Computed values

compound; symmetry; system; measured; method; remark; result
InBN₂; #160; -; -; PET-OMAD-S (machine-learned potential); without LO-TO splitting; highest zone-center phonon 1148 cm⁻¹
PtAsF; -; sheet, +0.75% uniaxial strain in its plane, at right angles to a shortest lattice vector; -; PET-OMat-S (machine-learned potential); without LO-TO splitting; highest zone-center phonon 315 cm⁻¹
SrCdDySbO₆; #216; -; -; PBE; -; volume 15 Å³ per atom
Ag₆STeI₂; #5; -; -; PET-MAD-S 1.6 (machine-learned potential); -; formation energy -0.2 eV per atom
Heusler TaRu2Al; Fm-3m; -; -; PET-OMat-S (machine-learned potential); -; volume 15 Å³ per atom
LiAgCSe₃; #9; at 6 GPa; -; HSE06+D3(BJ); -; calculated band gap 1.4 eV
Ru₄Pb₃Si; #146; -; -; LAK; -; volume 19 Å³ per atom
Ta₃Nb₂Ru₅; #123; -2% biaxial strain in the (110) plane; -; PBEsol; -; strain normal to the (110) plane 2.488 %
In₂GaSb₂As; #8; -; -; PET-MAD-S 1.6 (machine-learned potential); -; elastic Debye temperature 226.8 K
MgCdCl2Br2; Cm; -; -; LDA; doubtful: it includes the strain energy of another functional's geometry; formation energy -1.6 eV per atom
GaScO₃; #8; -; -; PBEsol; -; "density 4.829 g/cm³; mean distance to the nearest neighbour 1.944 Å; lattice constant a 11.78 Å; lattice constant b 3.090 Å; lattice constant c 6.418 Å; β of the conventional cell 106.7 °"
InGaS₂; #156; -; -; r2SCAN+D3(BJ); -; formation energy -0.7 eV per atom
MnZnPI; #8; +2.25% biaxial strain in the (010) plane; -; PBE; -; calculated band gap 0.0 eV
GeHf5N8; Pm; -; -; PBE0; -; calculated band gap 3.1 eV
lithium hexafluoroarsenate(V) (LiAsF₆); #148; +2% biaxial strain in the (10-10) plane; -; PBE; -; calculated band gap 4.9 eV
LiRh₂As; #225; -; -; PBEsol; without LO-TO splitting; highest zone-center phonon 441 cm⁻¹
GeSi₂N₄; #6; +1.5% uniaxial strain along [010], other dimensions held; -; PET-OMat-S (machine-learned potential); -; "energy relative to the unstrained cell 3.592 meV/atom; uniaxial stress, positive in tension 6.683 GPa"
Zr₃Ti₄N₇; #71; -3% biaxial strain in the (100) plane; -; PBEsol; -; density of states within about 0.4 eV of the Fermi level 0.370 states/eV per atom
Ca2SbVO6; P21/c; -; -; CHGNet 0.3.0 (machine-learned potential); -; volume 12 Å³ per atom
SnGe₉; #44; -; -; r2SCAN; -; volume 24 Å³ per atom
BaSnO₂S; #123; at 1.5 GPa; -; LDA; -; volume 17 Å³ per atom
Al₄PAs₂Sb; #38; -; -; LDA; -; formation energy -0.4 eV per atom
Ag₃Cd; #58; -1% biaxial strain in the (100) plane; -; PBEsol; -; volume 17 Å³ per atom
HfTiNb₂N₄; #10; +1% uniaxial strain along [010]; -; PBEsol; -; "density of states within about 0.2 eV of the Fermi level 0.398 states/eV per atom; energy relative to the unstrained cell 1.121 meV/atom; uniaxial stress, positive in tension 3.742 GPa"
ScIn₂GaN₄; #8; -; -; revTPSS; doubtful; hole mass (harmonic mean over directions) 1.229 m_e
ZrPt₃Si₃Ge; #6; -2% biaxial strain in the (001) plane; -; PBE; -; density of states within about 0.2 eV of the Fermi level 0.468 states/eV per atom
Sb₂AlNP₂; #156; -; -; HSE06; -; calculated band gap 0.0 eV
Ga₂SbB₃N₆; #156; -; -; PBE; -; "lattice constant a 2.892 Å; lattice constant c 15.81 Å; density 5.475 g/cm³; mean distance to the nearest neighbour 1.716 Å"
BaPbSn₂O₆; #107; -; -; revTPSS; doubtful; hole mass (harmonic mean over directions) 1.197 m_e
cubic lead hafnium oxide; -; started as Pm-3m; PbHfO3 (perovskite, Pbam): band gap 3.4 eV (optical measurement); PBEsol; -; calculated smallest direct gap 2.367 eV
BaGeCO; #156; -; -; SCAN; doubtful: it includes the strain energy of another functional's geometry; formation energy -0.7 eV per atom
Cd₄Cr₂O₇; #194; -; -; PBE+U; -; magnetic moment 0.5 μB per atom